Computed values

Crystal, Symmetry, System, Theory, Remark, Result, measured
BaAl2, "Fd-3m, cubic", -, PBEsol, -, electronic density of states near the Fermi level (within about 0.4 eV) 0.494 states/eV per atom, -
LaMg2In9, "P-3m1, trigonal", -, r2SCAN, -, electronic density of states near the Fermi level (within about 0.4 eV) 0.495 states/eV per atom; maximum zone-centre vibrational frequency of the computational cell 178.9 1/cm; mixing energy relative to LaIn3 and MgIn3 in the Pm-3m structure 45.47 meV/atom, -
Ni2CuAl3, "P4mm, tetragonal", "neutral Cu-on-Al antisite (Cu_{Al}) (next to 8 Al, 1 Cu and 5 Ni), calculated in a cell of 24 atoms", vdW-DF-cx, -, electronic density of states near the Fermi level (within about 0.4 eV) 0.360 states/eV per atom, -
W2Mo, "P-3m1, trigonal", "neutral W-on-Mo antisite (W_{Mo}), calculated in a cell of 27 atoms", r²SCAN+SOC, -, electronic density of states near the Fermi level (within about 0.4 eV) 0.448 states/eV per atom, -
MoGeSi, "I4mm, tetragonal", "W on the Mo site (W_{Mo}), 20% W substitution", PBE, -, electronic density of states near the Fermi level (within about 0.4 eV) 0.192 states/eV per atom, -
spinel LiTi2O4, Fd-3m, -, r2SCAN, -, electronic density of states near the Fermi level (within about 0.4 eV) 0.327 states/eV per atom, -
famatinite Cu3SbS4, I-42m, "W substituting for Sb, 1 in 4", r2SCAN, -, electronic density of states near the Fermi level (within about 0.4 eV) 0.221 states/eV per atom, -
ZrTiSiGe, "Pm, monoclinic", "Al on the Si site (Al_{Si}) (next to 2 Ge, 4 Ti and 3 Zr), 25% Al substitution", PBE, -, electronic density of states near the Fermi level (within about 0.4 eV) 0.417 states/eV per atom, -
Ni, Fm-3m, -, revPBE, -, electronic density of states near the Fermi level (within about 0.4 eV) 1.555 states/eV per atom; spin polarization P close to the Fermi level -72.63 %; maximum spin magnetic moment on a single atom 0.697 μ_B, "ordered moment 0.6 μB (fcc, for Ni, 0 K, neutron diffraction)"
TiMoS3Se, "P3m1, trigonal", -, r²SCAN+D3(BJ), doubtful, electronic density of states near the Fermi level (within about 0.4 eV) 0.162 states/eV per atom, -
cobalt aluminide, "R-3m, rhombohedral", -, PBEsol, -, electronic density of states near the Fermi level (within about 0.4 eV) 0.902 states/eV per atom; spin polarization P close to the Fermi level -31.73 %; maximum spin magnetic moment on a single atom 0.693 μ_B, -
ordered Mo0.25W0.75Te2, "Pm, monoclinic", "neutral Te vacancy (V_{Te}) (site 4 of 8), calculated in a cell of 24 atoms", PBE+D3(BJ), -, electronic density of states near the Fermi level (within about 0.4 eV) 0.400 states/eV per atom, -
bcc vanadium, -, -, MS2, -, electronic density of states near the Fermi level (within about 0.4 eV) 1.632 states/eV per atom; polarization-averaged intraband plasma energy 8.038 eV; orientation-averaged ρλ product 3.486 10⁻¹⁶ Ω m², "plasma energy 4.9 eV (295 K, Drude fit)"
Ta2WMo3C3N3, "P31m, trigonal", -, r²SCAN+rVV10, -, electronic density of states near the Fermi level (within about 0.4 eV) 0.239 states/eV per atom, -
TaWCo4, "P-6m2, hexagonal", "Fe on the Co site (Fe_{Co}) (site 3 of 3), 12.5% Fe substitution", r2SCAN, -, electronic density of states near the Fermi level (within about 0.4 eV) 1.137 states/eV per atom; spin polarization P close to the Fermi level -23.90 %; M_tot per cell 13.14 μ_B; maximum spin magnetic moment on a single atom 2.479 μ_B, -
SnSb2Se2Te2, "R-3m, rhombohedral", "Bi on the Sn site (Bi_{Sn}), 1 of 4 replaced", LDA, -, electronic density of states near the Fermi level (within about 0.4 eV) 0.438 states/eV per atom, -
Ta3CrSe8, -, sheet, r2SCAN, -, electronic density of states near the Fermi level (within about 0.4 eV) 0.297 states/eV per atom; spin polarization P close to the Fermi level -22.17 %; maximum spin magnetic moment on a single atom 2.261 μ_B, -
Ti7WC4, "R3m, rhombohedral", -, r2SCAN, -, electronic density of states near the Fermi level (within about 0.4 eV) 0.584 states/eV per atom, -
BaSrNbTiO6, "P4/nmm, tetragonal", -, r2SCAN, -, electronic density of states near the Fermi level (within about 0.4 eV) 0.206 states/eV per atom, -
B2 FeCo, "Pm-3m, cubic", -, LDA, doubtful, electronic density of states near the Fermi level (within about 0.4 eV) 0.652 states/eV per atom; spin polarization P close to the Fermi level -54.64 %, -
Si7C, P-43m, -, GFN1-xTB (tight binding), -, electronic density of states near the Fermi level (within about 0.4 eV) 0.207 states/eV per atom, -
NbWS2Se2, P-6m2, "Sb substituting for Se, 1 in 8", PBE+D3(BJ), doubtful, electronic density of states near the Fermi level (within about 0.4 eV) 0.518 states/eV per atom, -
Hf6ZrTiN8, "Fm-3m, cubic", -, PBE, -, electronic density of states near the Fermi level (within about 0.4 eV) 0.331 states/eV per atom; mixing energy relative to Hf3ZrN4 and Hf3TiN4 in the Pm-3m structure -1.280 meV/atom, -
MoAl2, "P4/mmm, tetragonal", -, PBE, -, electronic density of states near the Fermi level (within about 0.4 eV) 0.445 states/eV per atom, -